Computed values

- Na4SiO4 in P-1: HSE calculated band-gap energy 5.04 eV
- hexagonal La2O2S in P-3m1: G0W0 with spin-orbit coupling calculated band-gap energy 4.64 eV
- orthorhombic Mg3ZnO4 in Pmn2_1: HSE calculated band-gap energy 4.51 eV
- rhombohedral Ba3MoO6 in R-3: HSE calculated band-gap energy 3.76 eV
- orthorhombic Mg2AsN3 in Cmc2_1: HSE calculated band-gap energy 3.95 eV
- monoclinic Sr(IO3)2·H2O in P2_1/c: r2SCAN0 calculated band-gap energy 6.50 eV
- monoclinic MgTiN2 in P2/c: HSE calculated band-gap energy 1.34 eV
- YRhGa3Ge in I4/mmm: r²SCAN calculated band-gap energy 0.00 eV
- monoclinic YRuO4 in P2_1/c: HSE calculated band-gap energy 1.89 eV
- Er4Rh7Ge6 in Im-3m: r²SCAN (remark: 4f levels left out) calculated band-gap energy 0.00 eV
- rhombohedral Li3BiS3 in R-3: HSE calculated band-gap energy 3.16 eV
- hexagonal HgAs2 in P6_3/mmc: HSE calculated band-gap energy 0.00 eV
- monoclinic SrAl2O4: DD-r2SCANH with spin-orbit coupling calculated band-gap energy 8.08 eV [measured: optical gap = 6.5 eV (onset of fundamental absorption in VUV spectra)]
- tetragonal AgMg2GaTe4 in I-42m: HSE calculated band-gap energy 2.18 eV
- rhombohedral K2TiSi3O9 in R3: HSE calculated band-gap energy 5.35 eV
- La4Ga2O9 cuspidine: r2SCANh calculated band-gap energy 5.15 eV
- orthorhombic CdZnS2 in Pmn2_1: HSE calculated band-gap energy 2.57 eV
- trigonal HgPd2Te3 in P-3m1: GGA-PBEsol calculated band-gap energy 0.00 eV
- SrGa2As2 in P21/c: r2SCAN+rVV10 calculated band-gap energy 1.29 eV
- stannite Ag2CdGeSe4: r²SCAN calculated band-gap energy 0.29 eV
- InGeTe3 in R-3: r2SCAN+rVV10 calculated band-gap energy 0.84 eV
- tetragonal Ca2Cu3AlGe4 in P-4m2: r²SCAN calculated band-gap energy 0.00 eV
- trigonal BiSb2Te3 in P-3m1: HSE calculated band-gap energy 0.00 eV
- trigonal ZrTeSe in P3m1: HSE06+D3 calculated band-gap energy 0.00 eV